Simulation summary

Q: What does r2SCAN50 give for CaGeN4SiZn in I-4, tetragonal?
A: The calculated smallest direct gap is 6.949 eV.

Task: estimate the r²SCAN result for fcc copper.
Answer: density of states within about 0.2 eV of the Fermi level 0.283 states/eV per atom, mean Fermi velocity 11.51 10⁵ m/s, shear modulus (Hill average) 56.96 GPa, Young's modulus (Hill average) 152.8 GPa, elastic constant C11 198.1 GPa and elastic constant C12 141.9 GPa
As measured, Cu (Fm-3m) has a shear modulus of 46 GPa (298 K, annealed), a Young's modulus of 123 GPa (approximate value), a C11 of 169 GPa (cubic, single crystal, 298 K, adiabatic) and a C12 of 121.6 GPa (fcc, 300 K, resonant ultrasound spectroscopy).

Task: estimate the evGW0@r2SCAN result for C2N2S3 in Pnma, orthorhombic (P = 6 GPa).
Answer: calculated smallest direct gap 4.521 eV

Task: estimate the SCAN result for Sr2FeTaO6 in Fm-3m.
Answer: volume 12.5 Å³/atom
When Sr2FeTaO6 (P21/c) is measured, the volume is 12.57 Å³/atom (diffraction).

Task: estimate the PBEsol result for GaHf4InN2 in P-6m2, hexagonal.
Answer: calculated band gap 0.00 eV

Task: estimate the HSE06 result for CoCu4Nb in F-43m, cubic (+3% biaxial strain parallel to (001)) (remark: doubtful: the average over energy may be far from the value at the Fermi level itself, and can even change the other way).
Answer: density of states within about 0.2 eV of the Fermi level 0.169 states/eV per atom

Q: What does r2SCAN+rVV10 give for C16H14IN3O2 in P1 (remark: doubtful)?
A: The mean electron mass is 5.91 m_e.

Q: What does PBEsol give for C4FeHgN4S4 in I-4, tetragonal?
A: The net moment is 0.29 μB/atom.